Calculated properties

We ran PBE+D3(BJ) on AgIO₄ [I4̄2m] (+1% biaxial strain in the (001) plane, other dimensions held) and found that its E_strain is 0.600 meV/atom and its average of the two in-plane principal stresses (tension taken as positive) is 0.917 GPa.
When chromium manganese aluminum nitride (CrMn₂AlN) [P4/mmm] is calculated with PET-OMat-S (machine-learned potential), the lowest optical-branch frequency at the BZ center (negative for an imaginary mode) is 121.8 cm^-1.
When the Ru-Pt compound Ru₁₁Pt [Pmm2] is calculated with r2SCAN, the V/N is 13.6 A^3/atom.
We ran Stillinger-Weber (force field) on CdZnS2 [P-4m2] and found that its V/N is 22.2 A^3/atom.
We ran PBE+D3(BJ) on AlBrPRb [Cc] and found that its m_e* is 0.30 mₑ.
Experiment gives InN (F-43m) a highest zone-centre phonon of 457 cm⁻¹ (film, Raman scattering). We ran rSCAN on indium mononitride [F4̄3m] (remark: without LO-TO splitting) and found that its top zone-centre optical mode is 457 cm^-1.
When wurtzite zinc monoxide [P6₃mc] is calculated with r2SCAN, the lowest optical-branch frequency at the BZ center (negative for an imaginary mode) is 92.25 cm^-1.
We ran PBE on MgCdSn2O6 [R3] and found that its elastic stiffness constant C13 is 73.37 GPa, its elastic stiffness constant C33 is 178.6 GPa, its elastic stiffness constant C44 is 43.10 GPa, its isotropic Poisson ratio (VRH) is 0.313, its isotropic aggregate V_P is 5.781 km/s and its S-wave velocity of the polycrystalline material is 3.018 km/s.